Calculated properties

Sn2HfGeO6 (R3) (on the lattice of Sn2HfSiO6) was studied in r2SCAN+rVV10, where its theoretical smallest valence-to-conduction band gap at the same k-point equals 3.064 eV. tetragonal AuAlSnSe4 (I-4) was studied in mBJ, where its theoretical smallest valence-to-conduction band gap at the same k-point equals 1.344 eV. orthorhombic Ba2HfSTe2Se (Immm) (+1.6% biaxial strain parallel to (010)) was studied in r²SCAN, where its theoretical smallest valence-to-conduction band gap at the same k-point equals 0.603 eV. Within DD-RSH-CAM, monoclinic C8H8N4O2 (P21/c) is found to have a theoretical smallest valence-to-conduction band gap at the same k-point of 7.558 eV. orthorhombic Mg2NbN3 (Cmce) was studied in HSE, where its theoretical smallest valence-to-conduction band gap at the same k-point equals 2.447 eV. tetragonal AuAlS2 (I-42d) was studied in revM06, where its theoretical smallest valence-to-conduction band gap at the same k-point equals 3.693 eV. Within HSE06@PBE, scheelite-type calcium molybdate (I41/a) is found to have a theoretical smallest valence-to-conduction band gap at the same k-point of 5.234 eV. Measurements on it find a band gap of 4.76 eV (single crystal, optical absorption edge). Within HSE, tetragonal Ca2PdH4 (I4/mmm) is found to have a theoretical smallest valence-to-conduction band gap at the same k-point of 1.342 eV. Within B1WC, orthorhombic potassium peroxide (KO) (Cmce) ([100] axis strained uniaxially by +0.75%) is found to have a theoretical smallest valence-to-conduction band gap at the same k-point of 3.923 eV. Within DD-r2SCANH, CsHTe (P21/m) is found to have a theoretical smallest valence-to-conduction band gap at the same k-point of 4.479 eV. Within mBJ, trigonal ordered In0.5Ga0.5As (P3m1) is found to have a theoretical smallest valence-to-conduction band gap at the same k-point of 0.572 eV. When In0.5Ga0.5As (alloy, F-43m) is measured, the band gap is 0.75 eV. Within GGA-PBEsol, rhombohedral ordered Sn0.5Ge0.5Se0.5Te0.5 (R3m) (-1% biaxial strain parallel to (10-10)) (remark: doubtful: the gap is so narrow that the bands may be crossed or inverted) is found to have a theoretical smallest valence-to-conduction band gap at the same k-point of 0.185 eV.